Calculated properties

* fcc Ir (Fm-3m): DFT-PBE K0 351 GPa; vs measured: bulk modulus 383 GPa (fcc, powder, 300 K, diamond-anvil cell x-ray diffraction)
* InGaS2Te (Imm2): DFT-r2SCAN mean atomic volume 29.0 Å³ per atom
* orthorhombic tridymite (silica) (C222_1), +3% uniaxial strain along [010]: DFT-PBEsol maximum first-shell bond length around silicon 1.621 angstrom, avg. transverse strain εT -0.411 %
* rubidium tetrachloropalladate (P4/mmm), on the lattice of Cs2PdCl4: HSE06@PBE calculated electronic band gap 3.30 eV
* K3NaCr2O8 (P-3m1), -3% uniaxial strain along [0001]: DFT-PBE avg. transverse strain εT 0.602 %
* In2GaAlN4 (Cm): DFT-PBE electron effective mass m* 0.11 m0
* Si (C2/m): modified Tersoff (force field) mean atomic volume 21.0 Å³ per atom; vs measured: Si (Fd-3m): volume 20.02 Å³/atom (diffraction)
* iron(II) sulfide (P4/nmm): PBE+D3(BJ) density of electronic states g(E) within roughly 0.2 eV on either side of the Fermi level 0.522 states/eV per atom, average vF 3.109 10⁵ m/s, free-carrier plasma energy averaged over all directions 3.127 eV, bare in-plane plasma frequency ωp,ab 3.741 eV, c-axis Drude plasma frequency 1.155 eV, direction-averaged ρλ 18.55 10⁻¹⁶ Ω m²
* PtPdSi2 (Pmn21): DFT-PBEsol density of electronic states g(E) within roughly 0.2 eV on either side of the Fermi level 0.232 states/eV per atom
* W3MoN4 (P3m1): PET-OMat-S (machine-learned potential) enthalpy of formation -0.19 eV atom⁻¹
* Ti5Al2C3 MAX phase, +3% biaxial strain in the (0001) plane: DFT (LDA) strain along the (0001) plane normal -1.439 %
* t-barium tetrafluorostannate, +1% uniaxial strain along [110]: PET-OMat-S+D3(BJ) (machine-learned potential) ΔE vs. the undeformed cell 0.204 meV/atom, uniaxial stress (tension positive) 0.371 GPa
* Ta3PtSi4 (Pm): MACE-MPA-0 (machine-learned potential) (remark: doubtful: it relaxed to a cell whose proportions differ from the given one's by over 8%) frequency of the lowest Γ-point optical mode (negative values denote imaginary frequencies) 44.10 cm⁻¹
* rhombohedral bismuth ferrite, -3% uniaxial strain along [1-100]: DFT-PBEsol mean atomic volume 12.0 Å³ per atom; vs measured: unstrained BiFeO3 (R3c): volume 12.40 Å³/atom (10 K, diffraction)
* β-cobalt: DFT-PBEsol total magnetic moment per atom 1.66 Bohr magnetons per atom; vs measured: saturation moment per atom 1.7 μB (fcc, bulk phase value)
* L10 PdZn (P4/mmm), +2% uniaxial strain along [100]: PW91 frequency of the lowest Γ-point optical mode (negative values denote imaginary frequencies) 148.5 cm⁻¹
* pyrite-type ruthenium diselenide: PBE+D3(BJ) mean atomic volume 17.5 Å³ per atom; vs measured: volume 17.42 Å³/atom (diffraction)
* MnFe2Ni3 (C2/m), -0.5% biaxial strain in the (100) plane: DFT-PBEsol maximum first-shell bond length around iron 2.527 angstrom, strain along the (100) plane normal 0.469 %
* B2 cesium bromide, at 6 GPa: DFT-r2SCAN lattice parameter a 4.021 angstrom, calculated density 5.437 g/cm³, mean nearest-neighbor separation 3.482 angstrom, minimum first-shell coordination distance d_min of Br 3.482 angstrom, maximum first-shell bond length around bromine 3.482 angstrom, (V − V0)/V0 -19.68 %; vs measured: CsBr (CsCl structure, Pm-3m) at ambient pressure: density 4.456 g/cm³; CsBr (CsCl type, Pm-3m) at ambient pressure: a = 4.29 Å
* Ta3Mn3Sb2 (Pmm2): DFT-PBE total magnetic moment per atom 0.69 Bohr magnetons per atom
* η2-AlCu, +0.8% uniaxial strain along [100]: DFT-PBEsol maximum first-shell bond length around copper 2.754 angstrom, avg. transverse strain εT -0.181 %
* K2SbNbO6 (P4/mmm): PET-OMat-S (machine-learned potential) frequency of the lowest Γ-point optical mode (negative values denote imaginary frequencies) -183.8 cm⁻¹
* Al4SbAs3 (P-43m), +0.75% biaxial strain in the (001) plane: HSE06@PBE calculated minimum direct band gap 1.289 eV
* SnPS3, sheet: DFT-PBEsol calculated minimum direct band gap 1.673 eV